Computed values

barium aluminum oxide (Ba2Al2O5) in P4/mmm, #123
functional: r2SCAN
incompressibility: 141 GPa

Fe-Rh-Ni compound FeRhNi2 in P4/mmm, #123
functional: PET-OMat-S (machine-learned potential)
remark: without LO-TO splitting
highest Γ-point phonon frequency: 254 cm-1

C7H6Cl4N2O2 in Cc, at 8 GPa
functional: DSH
calculated Eg: 5.0 eV

manganese iron germanide (MnFeGe2) in P4/mmm, #123, using the MnFeSi2 cell parameters
functional: WC
density of states within about 0.2 eV of the Fermi energy: 0.857 states/eV per atom
average electron speed at the Fermi level: 3.001 10⁵ m/s
largest atomic spin magnetic moment: 0.001 μ_B

Ti5Mo3 in P4/mmm, -1.5% uniaxial strain along [001]
functional: PBEsol+DMFT
largest long-lived d-shell local moment in the paramagnetic state: 0.201 μ_B
highest instantaneous on-site magnetic moment of the d electrons: 1.764 μ_B
quasiparticle mass renormalisation: 1.169

cesium silver gold chloride (Cs2AgAuCl6) in I4/mmm, #139
functional: optB88-vdW
electron band mass: 0.29 m₀

Ca-Mg compound CaMg in Pm-3m, #221
functional: v2-sregTM
density of states within about 0.2 eV of the Fermi energy: 0.903 states/eV per atom
average electron speed at the Fermi level: 5.659 10⁵ m/s

K2CsAsO4 in I-42m, #121, uniaxially strained by +1% along [110]
functional: HSE06
calculated Eg: 5.2 eV

pyrite-type nickel fluoride, ↑↑ spin arrangement
functional: GW (G0W0 from r2SCAN)
calculated Eg: 6.4 eV
experimental value: NiF2 (P42/mnm): band gap = 9.0 eV

Ge3Sn8C in P3m1, #156, -1.5% isotropic strain within the (0001) plane
functional: r2SCAN
density of states within about 0.4 eV of the Fermi energy: 0.150 states/eV per atom
elastic strain energy: 4.748 meV/atom
average in-plane normal stress (+ tensile, − compressive): -1.688 GPa

lithium actinium osmium selenide (LiAc2OsSe6) in Fm-3m, #225
functional: HSE06
remark: doubtful: it includes the strain energy of another functional's geometry
heat of formation: -1.1 eV per atom

SnPb5S5Se in P3m1, #156
functional: MACE-MPA-0 (machine-learned potential)
elastic modulus C44: 31.59 GPa
isotropic Poisson ratio (VRH): 0.293
polycrystalline longitudinal sound velocity: 3.288 km/s
S-wave velocity of the polycrystalline material: 1.778 km/s
Debye temperature ΘD from the average sound velocity: 196.0 K

potassium tantalum aluminum oxide (K2TaAlO6) in Fm-3m, #225, uniaxially strained by -4.5% along [001]
functional: r2SCAN+SOC
cell volume per atom: 12 Å3/atom

Lu-In compound Lu3In5 in Cmmm, #65
functional: HSE06
density of states within about 0.2 eV of the Fermi energy: 0.460 states/eV per atom
shear modulus (VRH average): 30.33 GPa
Hill-averaged Young's modulus: 77.92 GPa
isotropic Poisson ratio (VRH): 0.284
polycrystalline longitudinal sound velocity: 3.304 km/s
S-wave velocity of the polycrystalline material: 1.813 km/s

Au-Ag-Bi compound AuAg2Bi4 in C2/m, #12, using the AuAg2Sn4 cell parameters
functional: PBEsol
density of states within about 0.2 eV of the Fermi energy: 0.386 states/eV per atom
shear modulus (VRH average): 14.87 GPa
Hill-averaged Young's modulus: 42.91 GPa
isotropic Poisson ratio (VRH): 0.442
polycrystalline longitudinal sound velocity: 3.326 km/s
S-wave velocity of the polycrystalline material: 1.069 km/s

GaIn3Se3S in R3m, #160
functional: SevenNet-l3i5+D3(BJ) (machine-learned potential)
frequency of the lowest Γ-point optical mode (negative values denote imaginary frequencies): 17.11 cm-1

VYNO in P4/mmm, #123
functional: mTASK
magnetization M: 0.0 Bohr magnetons per atom

LiZnSeH in R-3m
functional: PBEsol
harmonic mean of the directional hole effective masses: 0.479 m₀

Ga2SeS in R3m, +2% biaxial strain in the (0001) plane
functional: rev-vdW-DF2
remark: without LO-TO splitting
highest Γ-point phonon frequency: 314 cm-1
experimental value: unstrained GaSe0.5S0.5 (alloy, layered hexagonal, P63/mmc): highest zone-centre phonon = 340 cm⁻¹ (Raman spectroscopy)

NbAs in I41md, +2.25% shear strain between [100] and [001]
functional: r2SCAN
elastic strain energy: 2.211 meV/atom
stress in shear: 1.860 GPa

Cd4Hg2S3Se3 in P3m1, #156, +1.6% isotropic strain within the (0001) plane
functional: Stillinger-Weber (force field)
elastic strain energy: 4.846 meV/atom
average in-plane normal stress (+ tensile, − compressive): 1.815 GPa

C8H6P2O2Te4 in P-1, at 1.5 GPa
functional: rev-vdW-DF2
density of states within about 0.4 eV of the Fermi energy: 0.108 states/eV per atom

Ti2Co3Al in P4/mmm
functional: PBEsol
frequency of the lowest Γ-point optical mode (negative values denote imaginary frequencies): 132.5 cm-1

Si5Se6 in C2/m
functional: OFR2
remark: doubtful: it includes the strain energy of another functional's geometry
heat of formation: 0.0 eV per atom